Simulation summary

Calculations on PdAsSe (space group C2/c) with r2SCAN+rVV10 yield a volume of 21.3 Å³ per atom. When PdAsSe (P213) is measured, the volume is 18.87 Å³/atom (diffraction).
Calculations on GeS (space group R3m) with GGA-PBEsol yield a volume of 19.3 Å³ per atom. In experiments on GeS (Pnma), the volume is 20.48 Å³/atom (diffraction).